Computed values

r2SCAN gives Cd1 Li4 N2 in C2/m (+2.4% biaxial strain parallel to (0001)) a lattice parameter a of 6.376 Å, a unit-cell parameter b of 3.681 Å, a unit-cell parameter c of 7.125 Å, a crystallographic density D<sub>x</sub> of 3.499 g/cm³, a mean distance to the closest neighbouring atom of 2.053 Å and a shortest Li–X distance (X in the first shell) of 2.008 Å.
r2SCAN predicts that Al4 Fe1 Ge2 Sc2 in I4/mmm has a lattice parameter a of 4.022 Å, a unit-cell parameter c of 18.86 Å, a crystallographic density D<sub>x</sub> of 4.343 g/cm³ and a mean distance to the closest neighbouring atom of 2.559 Å.
r2SCAN predicts that orthorhombic tungsten phosphide has a lattice parameter a of 5.738 Å, a unit-cell parameter b of 3.267 Å, a unit-cell parameter c of 6.206 Å, a crystallographic density D<sub>x</sub> of 12.26 g/cm³ and a mean distance to the closest neighbouring atom of 2.461 Å. As measured, it has a = 5.717, b = 3.238, c = 6.219 Å (diffraction, on the paper's own axes) and a density of 12.3 g/cm³ (MnP-type).
r2SCAN gives Rh1 Ti4 Zn1 in P4/nmm (under an applied pressure of 4 GPa) a lattice parameter a of 3.026 Å, a unit-cell parameter c of 20.01 Å, a crystallographic density D<sub>x</sub> of 6.518 g/cm³, a mean distance to the closest neighbouring atom of 2.687 Å, a shortest Rh–X distance (X in the first shell) of 2.660 Å and a largest Rh–ligand distance in the first coordination shell of 2.661 Å.
r2SCAN predicts that Co1 Ni1 Sb4 V2 in P-3m1 (+0.75% biaxial strain parallel to (0001)) has a lattice parameter a of 3.782 Å, a unit-cell parameter c of 11.84 Å, a crystallographic density D<sub>x</sub> of 8.000 g/cm³, a mean distance to the closest neighbouring atom of 2.593 Å, a shortest Ni–X distance (X in the first shell) of 2.573 Å and a largest Ni–ligand distance in the first coordination shell of 2.573 Å.
PBEsol gives Nb1 O6 Sr2 V1 in C2/m (NSP calculation) a lattice parameter a of 9.587 Å, a unit-cell parameter b of 5.535 Å, a unit-cell parameter c of 5.536 Å, a crystallographic density D<sub>x</sub> of 5.748 g/cm³ and a mean distance to the closest neighbouring atom of 2.092 Å.
HSE06 gives Cr1 Mg2 N4 Ta1 in P2/m (-1.5% axial strain in the [100] direction) a lattice parameter a of 5.120 Å, a unit-cell parameter b of 3.054 Å, a unit-cell parameter c of 5.314 Å, a crystallographic density D<sub>x</sub> of 7.112 g/cm³, a mean distance to the closest neighbouring atom of 2.095 Å and a shortest Mg–X distance (X in the first shell) of 2.160 Å.
HSE06 predicts that BaTiO<sub>3</sub> (barium titanate) in P2<sub>1</sub>/m has a lattice parameter a of 5.682 Å, a unit-cell parameter b of 5.341 Å, a unit-cell parameter c of 6.704 Å, a crystallographic density D<sub>x</sub> of 4.024 g/cm³, a mean distance to the closest neighbouring atom of 1.983 Å and an angle between the a and c axes of the conventional cell of 108.9 °. When BaTiO3 (phase not stated) is measured, the density is 6.017 g/cm³ (annealed commercial powder, X-ray diffraction).